Computed values

Crystal	Space group	Functional	Remark	Formation energy [eV per atom]	lab value
SnTiSe2Te2	P2/m	r2SCAN+rVV10	-	-0.63	-
Mg4AsPN6	Cm	r2SCAN	-	-0.88	-
Pt2NiGe	Fmmm	r2SCAN	-	-0.32	-
BaInGaTe4	P-42m	r2SCAN	-	-0.96	-
Na2SrPbCl6	R3	PET-OMat-S (machine-learned potential)	-	-1.98	-
RbKPdBr4	Pmmm	HSE06	-	-1.40	-
chalcopyrite GaAlP2	-	mBEEF	-	-0.62	-
HfSn2Se6	C2/m	r2SCAN+D3(BJ)	-	-0.77	-
La2NiGa	Amm2	vdW-DF-cx	doubtful: it includes the strain energy of another functional's geometry	-0.43	-
AlAu2Cu9	P-3m1	PBEsol	-	-0.08	-
Ir3Ga2B	Pmm2	PET-OMat-S (machine-learned potential)	-	-0.32	-
TaInO2	R-3m	HSE06	-	-1.64	-
TiHfS4	P-6m2	r2SCAN+D3(BJ)	-	-1.51	-
Hf5ZrAuSn	Pmm2	PBEsol	-	-0.33	-
NaNbS3	R-3	vdW-DF-cx	-	-1.16	-
Ti4ZrN4	I4/m	r2SCAN	-	-1.78	-
ZrPtZnIn	F-43m	r2SCAN	-	-0.63	-
Sr2AlFeO6	Fm-3m	r2SCAN	not the ground state	-2.61	-
HfTi2S3Se2Te	Cm	r2SCAN+D3(BJ)	-	-1.45	-
CoAg2SnSe4	I-4	HSE06	not the ground state; doubtful: it includes the strain energy of another functional's geometry	-0.42	-
La4GaPS2	P2/m	PET-OMat-S (machine-learned potential)	-	-1.59	-
ZnSiAs2	Pna2_1	r2SCAN	-	-0.27	ZnSiAs2 (I-42d): formation enthalpy = -92.9 kJ/mol
W8Pd	I4/mmm	r2SCAN	-	0.18	-
HfPd	P4/nmm	r2SCAN	-	-0.64	HfPd (Cmcm): formation enthalpy = -134.8 kJ/mol (high-temperature mixing calorimetry at 1400 K)